Simulation summary

Task: estimate the r2SCAN+D3(BJ) result for Al9In3N2 (P-3m1, #164).
Answer: calculated electronic band gap 0.00 eV

Task: estimate the DFT-PBEsol result for Cu2HfTe3 (Imm2, #44).
Answer: V/N 27.6 Å³/atom
As measured, Cu2HfTe3 (C2/m) has a volume of 24.42 Å³/atom (diffraction).

Q: What does DFT (LDA) give for Hf3B4 (Immm) (at 10 GPa)?
A: The calculated electronic band gap is 0.00 eV.

Task: estimate the DFT (r2SCAN) result for VAu (P4/mmm, #123) (+3% axial strain in the [001] direction).
Answer: ρ_calc 13.48 g/cm³ and largest Au–ligand distance in the first coordination shell 2.842 Å

Q: What does DFT (r2SCAN) give for CdSiP2 (I-42d, #122) (-0.75% biaxial strain parallel to (001))?
A: The harmonic average of the effective mass of holes over crystal directions is 0.301 m₀, the ΔE vs. the undeformed cell is 0.799 meV/atom and the average of the two in-plane principal stresses (tension taken as positive) is -0.811 GPa.
Experiment gives unstrained CdSiP2 (chalcopyrite, I-42d) a hole mass of 0.7 m_e.

Q: What does DFT (LDA) give for TiNi6Ga (P4/mmm, #123) (applied [100]–[001] shear of +3.6%)?
A: The calculated electronic band gap is 0.00 eV.

Task: estimate the optB88-vdW result for TiPdSi (P-62m, #189).
Answer: DOS within ~0.2 eV of EF 0.572 states/eV per atom and total energy with respect to the Pnma structure 31.06 meV/atom

Q: What does PET-OMat-S (machine-learned potential) give for Mg4RhAu (Cmmm)?
A: The bulk modulus is 61 GPa.

Task: estimate the hybrid DFT (HSE06) result for Mn3WO6 (R-3, #148) (-1.5% axial strain in the [11-20] direction) (remark: not the ground state).
Answer: net spin moment 1.50 μB/atom

Q: What does PET-OMat-S (machine-learned potential) give for Zr3Mn2Cu (Cmmm, #65)?
A: The Hill-averaged shear modulus GH is 41.42 GPa, the Hill Young's modulus EH is 111.4 GPa, the ν (Hill average) is 0.345, the longitudinal sound velocity vl (polycrystalline) is 4.844 km/s, the speed of sound (shear waves, polycrystal) is 2.358 km/s and the elastic-constant Debye temperature TD is 309.1 K.

Task: estimate the SG4 result for In5AsAlP7 (R3m, #160).
Answer: DOS within ~0.4 eV of EF 0.152 states/eV per atom

Q: What does DFT (LDA) give for In2CuMnS4 (Fmm2, #42)?
A: The DOS within ~0.4 eV of EF is 0.354 states/eV per atom, the spin polarization ratio near the Fermi energy is -69.76 % and the max. atomic spin moment ms is 3.776 μ_B.